Computed values

compound & space group & system & experimental value & method & remark & result \\
\hline
VCo2Si & Fm-3m, cubic & same cell size and shape as Co2FeSi & - & PBE & - & average nearest-neighbour interatomic distance 2.434 Å; average nearest-neighbor distance at the 8-coordinate V site 2.434 Å \\
ordered In0.5Al0.5SbN2 & P-4m2, tetragonal & - & - & r2SCAN & - & crystal density 5.904 g/cm3; average nearest-neighbour interatomic distance 2.107 Å; a-axis length 3.482 Å; c-axis length 10.24 Å; average nearest-neighbor distance at the 4-coordinate Sb site 2.278 Å \\
ordered Ga0.5Al0.5As0.25Sb0.75 & R3m, rhombohedral & - & - & PET-OMat-S (machine-learned potential) & - & Hill shear modulus 30.35 GPa; modulus of elasticity (Hill average) 75.72 GPa; stiffness matrix element C11 95.60 GPa; stiffness matrix element C12 30.07 GPa; stiffness matrix element C13 23.54 GPa; stiffness matrix element C33 104.4 GPa \\
SnAl2O5 & Pnma, orthorhombic & - & - & PBEsol & - & crystal density 4.476 g/cm3; average nearest-neighbour interatomic distance 1.808 Å; a-axis length 7.876 Å; lattice parameter b 6.201 Å; c-axis length 7.676 Å; average nearest-neighbor distance at the 4-coordinate Sn site 1.974 Å \\
ordered Zn0.5Hg0.5S & P-4m2, tetragonal & same cell size and shape as CdHgS2 & - & PBEsol & doubtful: the gap is so narrow that the bands may be inverted & conduction-band effective mass 0.04 m0 \\
alpha-SnO & P4/nmm & -1.6% biaxial strain in the (100) plane & unstrained SnO (P4/nmm): volume 18.13 Å³/atom (296 K, diffraction) & PBE+D3(BJ) & - & cell volume per atom 17.2 Å³ per atom \\
ordered Sc0.75Al0.25N & C2/m, monoclinic & biaxially strained by -1.6% in the (001) plane & - & HSE06 & - & computed bandgap energy 1.25 eV \\
Ge2N2O & Cmc21 & - & a = 9.312, b = 5.755, c = 5.105 Å (time-of-flight neutron diffraction, on the paper's own axes) & PBE & - & crystal density 4.400 g/cm3; average nearest-neighbour interatomic distance 1.806 Å; a-axis length 9.435 Å; lattice parameter b 5.842 Å; c-axis length 5.183 Å; average nearest-neighbor distance at the 4-coordinate Ge site 1.833 Å \\
Sc2Y2AlN5 & R3m & at 10 GPa & - & PET-OMat-S+D3(BJ) (machine-learned potential) & - & cell volume per atom 11.3 Å³ per atom \\
ordered SnS1.5Se0.5 & P3m1, trigonal & biaxially strained by -0.5% in the (0001) plane & - & GW (G₀W₀@LDA) & - & computed bandgap energy 0.86 eV \\
CdZnSSe & P3m1 & +1.5% biaxial strain in the (11-20) plane & - & MACE-MPA-0 (machine-learned potential) & - & strain energy 3.121 meV atom⁻¹; average in-plane normal stress (+ tensile, − compressive) 1.325 GPa \\
AlAuSb4O12 & P2/m, monoclinic & biaxially strained by -0.8% in the (010) plane & - & r2SCAN & doubtful & DOS within ~0.4 eV of E_F 0.090 states/eV per atom \\
Zr2TiO6 & P-3m1 & - & - & HSEsol & - & computed lowest direct bandgap 3.618 eV \\
cubic ZrPbO3 & Pm-3m, cubic & P = 8 GPa & - & HSE06@PBE & - & computed bandgap energy 3.49 eV \\
IrRuSi4 & P4/mmm, tetragonal & biaxially strained by +1% in the (110) plane & - & PBE & - & a-axis length 3.886 Å; c-axis length 6.146 Å; crystal density 7.261 g/cm3; average nearest-neighbour interatomic distance 2.472 Å; shortest center-to-vertex distance in the Ru coordination polyhedron 2.469 Å; largest Ru–ligand distance in the first coordination shell 2.469 Å \\
trigonal Te & P3221, trigonal & ε_[1-100] = -0.5%, uniaxial & unstrained Te (P3221): volume 33.77 Å³/atom (diffraction) & optB86b-vdW & - & cell volume per atom 33.3 Å³ per atom \\
ordered Si0.5Ge0.25Sn0.25 & Pmm2, orthorhombic & biaxially strained by +2% in the (001) plane & - & LDA & - & cell volume per atom 23.9 Å³ per atom \\
HfWS3Se & P3m1, trigonal & - & - & rev-vdW-DF2 & - & E_form -1.05 eV per atom \\
Os2LiK2O6 & R-3, rhombohedral & - & - & PBE & - & cell volume per atom 14.2 Å³ per atom \\
SiWO5 & I4mm, tetragonal & P = 20 GPa & - & PBEsol & doubtful & shortest center-to-vertex distance in the Si coordination polyhedron 1.635 Å \\
Ru2CeSi2 & I4/mmm, tetragonal & biaxially strained by -0.5% in the (001) plane & - & PBEsol & - & ε_zz (z normal to the (001) plane) 0.418 % \\
Mg5AgAuZn5 & Pm & -1.5% biaxial strain in the (010) plane & - & PBEsol & - & cell volume per atom 17.5 Å³ per atom \\
Ag2NiO4 & I41/a, tetragonal & same cell size and shape as NiCu2O4 & - & PBE & - & DOS within ~0.4 eV of E_F 0.390 states/eV per atom \\
ZnSiO3 & C2/m, monoclinic & biaxially strained by -0.8% in the (010) plane & - & CHGNet 0.3.0 (machine-learned potential) & - & strain energy 1.227 meV atom⁻¹; average in-plane normal stress (+ tensile, − compressive) -2.438 GPa \\
LaAgW2O8 & C2/m & -1% biaxial strain in the (001) plane & - & PET-OMAD-S (machine-learned potential) & - & cell volume per atom 13.9 Å³ per atom \\
Mg2CaAs2 & P-3m1, trigonal & biaxially strained by -0.8% in the (0001) plane & - & PBEsol & without LO-TO splitting & highest Γ-point phonon frequency 285 1/cm \\
Fe3Mn & P-6m2, hexagonal & - & - & PBEsol & - & E_form -0.03 eV per atom \\
Pd6ZrCaB & P4mm, tetragonal & - & - & LAK & doubtful & DOS within ~0.2 eV of E_F 0.268 states/eV per atom \\
PtSn2S4Se2 & - & free-standing 2D crystal, biaxial in-plane strain ε = -1.6% & - & PBE & - & electron affinity (EA) 4.77 eV \\
AlInCdO4 & R3m, rhombohedral & - & - & LDA & - & Debye temperature from elastic constants 353.6 K \\
Al3CuAg & P3m1, trigonal & - & - & EAM (force field) & without LO-TO splitting & highest Γ-point phonon frequency 288 1/cm \\
AlSe & - & free-standing 2D crystal, ε = +1.5% along the shortest lattice translation, zero transverse strain & - & LDA & - & VBM depth below vacuum 5.15 eV \\